First-principles data

zinc blende ZnSe, under biaxial strain of +2% in the (001) plane, other dimensions fixed | DFT-PBEsol | calculated smallest direct gap: 1.030 eV; vs expt.: unstrained ZnSe (cubic, F-43m): band gap = 2.8 eV
SiC (space group P-6m2, hexagonal), uniaxial [1-100] strain of -1% | DFT-HSE06 | calculated smallest direct gap: 2.771 eV; vs expt.: unstrained SiC (3C, F-43m): smallest direct gap = 6.0 eV (298 K)
BaHgO2 (space group R-3m, rhombohedral) | DFT-HSE06 | calculated smallest direct gap: 3.929 eV
InGaO3 (space group R32, rhombohedral) | GW (G0W0 from PBEsol) | calculated smallest direct gap: 2.824 eV; vs expt.: InGaO3 (β-Ga2O3 type, C2/m): band gap = 3.3 eV (approximate)
HfWO5 (space group I4mm, tetragonal) | DFT-PBEsol | calculated smallest direct gap: 1.484 eV
NaBiZr2O6 (space group Amm2, orthorhombic) | DFT-PBE | calculated smallest direct gap: 3.802 eV
GeBi2Sb2Te7 (space group P3m1, trigonal), -2.4% (0001) biaxial strain | PBE0@PBE | calculated smallest direct gap: 1.033 eV
KFeSe2 (space group C2/c, monoclinic), +1% (001) biaxial strain | DFT-r2SCAN | calculated smallest direct gap: 1.272 eV
CSi9 (space group Cm, monoclinic), uniaxial [001] strain of -3.6% | rSCAN (remark: doubtful: the gap is so narrow that the bands may be crossed or inverted) | calculated smallest direct gap: 0.246 eV
PbSe, free-standing 2D crystal | DFT-r2SCAN | calculated smallest direct gap: 1.675 eV
Sr3ZrHf2O9 (space group P4/mmm, tetragonal), under biaxial strain of +3% in the (001) plane, other dimensions fixed | PBE0@PBE | calculated smallest direct gap: 6.242 eV
WS2, free-standing 2D crystal | DFT-PBE | calculated smallest direct gap: 1.851 eV
InGaAlP3 (space group P3m1, trigonal), uniaxial [1-100] strain of -2.25% | HSE06@PBE | calculated smallest direct gap: 1.698 eV
HfZrTi2O8 (space group P422, tetragonal) | DFT (LDA) | calculated smallest direct gap: 2.916 eV
GaAlO3 (space group R32), +1.2% uniaxial strain along [0001] | HSE06@PBE | calculated smallest direct gap: 5.486 eV; vs expt.: GaAlO3 (alloy, R-3c): band gap = 6.45 eV (film, XPS energy-loss onset)
Ba2ZrPbO6 (space group P4/mmm), +2.4% biaxial strain in the (001) plane | HSE06@PBE | calculated smallest direct gap: 2.190 eV
Ag2GeS3 (space group Cc, monoclinic) | DFT-PBEsol | calculated smallest direct gap: 0.295 eV; vs expt.: Ag2GeS3 (Cmc21): smallest direct gap = 2.13 eV (powder, UV-vis diffuse reflectance)
rock salt KF, at 2.5 gigapascals | GW (G0W0 from PBE) | calculated smallest direct gap: 10.19 eV; vs expt.: KF (rock salt, Fm-3m) at ambient pressure: band gap = 10.8 eV (mostly low-temperature values)
TiBr4 (space group C2/c, monoclinic), +2.4% (001) biaxial strain | r2SCAN+D3(BJ) | calculated smallest direct gap: 2.137 eV
LaY3O6 (space group R3, rhombohedral), -1% (0001) biaxial strain | HSE06@PBE | calculated smallest direct gap: 6.446 eV
WMoS3Se (space group Cm), -3% biaxial strain in the (100) plane | GFN1-xTB (tight binding) | calculated smallest direct gap: 1.489 eV
ordered Sn0.5Ge0.5O2 (space group R-3m, rhombohedral), at the lattice parameters of SnSiO4 | HSE06@PBE | calculated smallest direct gap: 5.114 eV
ZrSe2, free-standing 2D crystal | DFT-HSE06 | calculated smallest direct gap: 1.854 eV
Cd3HgZn2Te6 (space group P3m1, trigonal) | optB88-vdW | calculated smallest direct gap: 0.267 eV